Simulation summary

We ran r2SCAN+D3(BJ) on a 2D form of Sb2STe2 (R3m, rhombohedral) (number of layers: 2) (remark: doubtful) and found that its ionization energy is 5.79 eV.
When a (001) slab of Sc2InN3 (scandium indium nitride) (Immm, orthorhombic) (14.5 Å slab) is calculated with DFT (LDA), the ionization energy is 3.71 eV.
Experiment gives SnO2 (rutile, P42/mnm) an ionisation energy of 8.5 eV. We ran HSE06@PBE on a sheet of SnO2 (P63mc) (5 layers) (remark: doubtful) and found that its ionization energy is 9.60 eV.
We ran DFT-PBE on a (11-20) slab of Ga5As2Sb3 (R3m, rhombohedral) (8.5 Å slab) and found that its ionization energy is 4.68 eV.
We ran PBE+D3 on a sheet of InGaSeTe (R3m) (1 layer) (remark: doubtful) and found that its ionization energy is 4.87 eV.
We ran hybrid DFT (HSE06) on a sheet of HfSnS2Se2 (P2/m) (1 layer) and found that its ionization energy is 6.27 eV.
When a (10-10) slab of CsCdBr3 (cesium cadmium bromide) (P6_3/mmc, hexagonal) (13.7 Å slab) is calculated with revPBE, the ionization energy is 5.66 eV.
When a (110) slab of Si3C2Ge (C222_1, orthorhombic) (4.5 Å slab) is calculated with DFT-PBEsol, the ionization energy is 4.25 eV.